rhombohedral BiLaO6PbSn [R3] by DFT (PBEsol) (remark: doubtful: the cell and its end members may not have kept one structure) => SnBi2PbO6–SnLa2PbO6 mixing energy (R3 endmembers as reference) 12.83 meV/atom
IrPd3As8 [R-3], (0001) surface, 3.5 Å film by HSE06 hybrid DFT (remark: doubtful: it includes the strain energy of another functional's geometry) => γ_surf 0.82 J/m2
tetragonal Ga2PdSrZn [I-4m2], neutral Pd vacancy defect (Vac_Pd), relative to the pure elements, supercell of 25 atoms by HSE06 hybrid DFT (remark: doubtful: it includes the strain energy of another functional's geometry) => ΔE_f 1.75 eV
orthorhombic BiMgPSr2 [Cmc21] by PBEsol+D3(BJ) => calculated electronic band gap 0.39 eV
Hf4Sb2AsP [P-3m1], (11-20) surface, 5.7 Å film by r2SCAN meta-GGA => avg. NN distance r_NN 2.586 angstrom, geometric slab thickness excluding atomic radii 4.505 angstrom, shortest interatomic distance 2.431 angstrom
SrCaNi4Sn2 [P-6m2] by TM => electronic density of states near the Fermi level (within about 0.4 eV) 0.649 states/eV per atom
hexagonal NSi3Ti5 [P63/mcm] by DFT (PBEsol) => electronic density of states near the Fermi level (within about 0.4 eV) 0.539 states/eV per atom
monoclinic ordered CoSi0.25Ge0.75 [Cm] by BEEF-vdW => heat of formation -0.20 eV per atom
Zr3Ir2PdAl3, (10-10) film, about 12 Å thick (on the ordered crystal's own axes), with Ta for the outermost Zr by DFT (PBEsol) => electronic density of states near the Fermi level (within about 0.2 eV) 0.669 states/eV per atom
trigonal Al2Ru3Ti (10-10) surface [P-3m1], d_slab = 11.1 Å by r2SCAN meta-GGA => WF 4.40 eV
antifluorite Li2O by DFT-LDA => calculated width of the largest electronic gap close to E_F 4.867 eV, calculated HOMO-LUMO energy gap ΔE_HL 4.867 eV; vs measured: band gap 8.0 eV
Hf2TiN2 [C2/m] by PET-OMat-S (machine-learned potential) => volume per atom 13.1 Å³ per atom
tetragonal Au2IrSc [P4/mmm], Ti-on-Sc substitution (Ti_Sc), 1/8 substitution by r2SCAN meta-GGA => substitutional energy 1.28 eV
rhombohedral Al4Rh3 (0001) surface [R-3m], d_slab = 13.4 Å by r2SCAN+D3(BJ)-ATM => γ_surf 1.82 J/m2
monoclinic Co2Cs4F2SSe3 [Cm] by DFT (PBEsol) => calculated electronic band gap 0.73 eV
hexagonal MoSiTa (10-10) surface [P-62m], d_slab = 17.9 Å by rev-vdW-DF2 => WF 4.75 eV
monoclinic O3PbSn [C2/c], neutral Pb on the Sn site (Pb_Sn) (site 1 of 2), relative to the pure elements, supercell of 40 atoms by HSE06 hybrid DFT => ΔE_f 2.91 eV
tetragonal CuGaPt2 [P4/mmm], neutral Ga vacancy defect (Vac_Ga), relative to the pure elements, supercell of 32 atoms by DFT (PBEsol) => ΔE_f 2.71 eV
orthorhombic Ni2PtRu3 (100) surface [Pmma], d_slab = 5.6 Å by r2SCAN meta-GGA => electronic density of states near the Fermi level (within about 0.2 eV) 1.508 states/eV per atom
trigonal In3NiSi2Y3 [P31m], neutral Y vacancy defect (Vac_Y), calculated in a cell of 27 atoms by DFT-LDA => electronic density of states near the Fermi level (within about 0.4 eV) 0.448 states/eV per atom
orthorhombic Au2CsP (010) surface [Cmcm], d_slab = 14.4 Å by DFT (PBEsol) => γ_surf 0.16 J/m2
Al3CuNi, (11-20) thin film, about 8 Å thick, with magnesium in place of the outermost aluminum by HSE06 hybrid DFT => WF 3.39 eV
orthorhombic Cd2O4Sn [Pbam], Ru-on-Cd substitution (Ru_Cd), 1/8 substitution by DFT (PBEsol) (remark: doubtful: the moment doesn't fit the electron count, so bands are partly filled on this k-mesh) => net spin magnetisation per cell 0.562 Bohr magnetons, maximum local spin moment 0.387 Bohr magnetons
orthorhombic AlPTi3 [Cmcm] by r2SCAN meta-GGA => compression modulus 120 GPa